First-principles data

crystal & symmetry & system & theory & remark & result & measured \\
\hline
Ni3Cd2Si & R-3m & constrained to the Mg2Ni3Si lattice & DFT (LDA) & - & density of states within about 0.2 eV of the Fermi level 0.382 states/eV per atom & - \\
In2S2Te & Immm & - & WC & - & density of states within about 0.2 eV of the Fermi level 0.294 states/eV per atom & - \\
δ′-Ti2N & I41/amd & biaxial ε∥ = +2%, (001) plane & AM05 & - & density of states within about 0.2 eV of the Fermi level 0.473 states/eV per atom & - \\
Cr2FeS4 & C2/m & biaxial ε∥ = -1.6%, (001) plane & DFT-PBEsol & - & density of states within about 0.2 eV of the Fermi level 0.631 states/eV per atom; energy relative to the unstrained cell 6.607 meV/atom; mean in-plane stress, positive in tension -5.304 GPa & - \\
HfTi2Cr & Immm & - & MS0 & - & density of states within about 0.2 eV of the Fermi level 1.025 states/eV per atom; mean Fermi velocity 2.959 10⁵ m/s & - \\
Ni2CoCr & P4/mmm & - & DFT-PBEsol & doubtful & density of states within about 0.2 eV of the Fermi level 1.157 states/eV per atom; mean Fermi velocity 2.165 10⁵ m/s; spin polarisation near the Fermi level 79.71 %; shear modulus (Hill average) 131.4 GPa; Young's modulus (Hill average) 331.1 GPa; elastic constant C11 338.5 GPa & - \\
Cu2Sb & P4/nmm & - & r2SCAN+SOC & - & density of states within about 0.2 eV of the Fermi level 0.273 states/eV per atom & - \\
Mn5Si & Cmmm & pressure: 4 GPa & AM05 & - & density of states within about 0.2 eV of the Fermi level 1.224 states/eV per atom; spin polarisation near the Fermi level 43.06 %; largest spin moment on one atom 2.119 μB & - \\
AlB2-type CrB2 & - & biaxial ε∥ = +0.75%, (11-20) plane & DFT (LDA) & - & density of states within about 0.2 eV of the Fermi level 0.854 states/eV per atom; mean Fermi velocity 2.631 10⁵ m/s; spin polarisation near the Fermi level 46.95 %; largest spin moment on one atom 0.842 μB & unstrained CrB2 (hexagonal C32 (AlB2-type), P6/mmm): ordered moment 0.5 μB (single crystal, for Cr, neutron scattering) \\
Ag2Lu & I4/mmm & - & rVV10 & - & density of states within about 0.2 eV of the Fermi level 0.367 states/eV per atom; mean Fermi velocity 6.557 10⁵ m/s & - \\
Al3Ag2Sr & P6/mmm & constrained to the SrPd2Al3 lattice & DFT-r2SCAN & - & density of states within about 0.2 eV of the Fermi level 0.270 states/eV per atom & - \\
Cu5AuPt2 & I4/mmm & - & r2SCAN+SOC & - & density of states within about 0.2 eV of the Fermi level 0.348 states/eV per atom & - \\
Ag2Ni3Co & P2/m & constrained to the CoNi3Cu2 lattice & MS-B86bl & - & density of states within about 0.2 eV of the Fermi level 0.715 states/eV per atom; spin polarisation near the Fermi level -57.53 %; largest spin moment on one atom 1.834 μB & - \\
Nb2AlC2 & Immm & - & DFT-HSE06 & - & density of states within about 0.2 eV of the Fermi level 0.348 states/eV per atom & - \\
rock-salt NbC & - & [111] axis strained uniaxially by +2.25% & BEEF-vdW & - & density of states within about 0.2 eV of the Fermi level 0.382 states/eV per atom; mean Fermi velocity 7.732 10⁵ m/s; energy relative to the unstrained cell 6.969 meV/atom; uniaxial stress, positive in tension 9.219 GPa & - \\
Mo2C & P-3m1 & - & DFT-r2SCAN & - & density of states within about 0.2 eV of the Fermi level 0.467 states/eV per atom; mean Fermi velocity 6.504 10⁵ m/s & - \\
RuPt & P4/mmm & - & rSCAN & - & density of states within about 0.2 eV of the Fermi level 1.343 states/eV per atom; mean Fermi velocity 5.065 10⁵ m/s & - \\
NiAs-type CuSn & P63/mmc & biaxially strained by +2% in the (0001) plane, cell otherwise fixed & HISS & - & density of states within about 0.2 eV of the Fermi level 0.258 states/eV per atom; mean Fermi velocity 13.96 10⁵ m/s & - \\
GaRuSr2 & R3m & biaxially strained by +1.5% in the (0001) plane, cell otherwise fixed & r2SCAN+rVV10 & - & density of states within about 0.2 eV of the Fermi level 0.800 states/eV per atom; mean Fermi velocity 3.834 10⁵ m/s; energy relative to the unstrained cell 5.267 meV/atom; mean in-plane stress, positive in tension 1.677 GPa & - \\
IrPd3Al4 & P4/mmm & - & r2SCAN-L & - & density of states within about 0.2 eV of the Fermi level 0.278 states/eV per atom & - \\
perovskite AlTi3C & - & [110] axis strained uniaxially by +0.75% & WC & - & density of states within about 0.2 eV of the Fermi level 0.604 states/eV per atom & - \\
fluorite-type In2Au & - & - & DFT-r2SCAN & - & density of states within about 0.2 eV of the Fermi level 0.331 states/eV per atom; mean Fermi velocity 12.17 10⁵ m/s & - \\
In2Ba & Imma & - & DFT (LDA) & - & density of states within about 0.2 eV of the Fermi level 0.240 states/eV per atom & - \\
InZrLu2O & P4/mmm & constrained to the Y2ZrInO lattice & mBEEF & - & density of states within about 0.2 eV of the Fermi level 0.673 states/eV per atom & - \\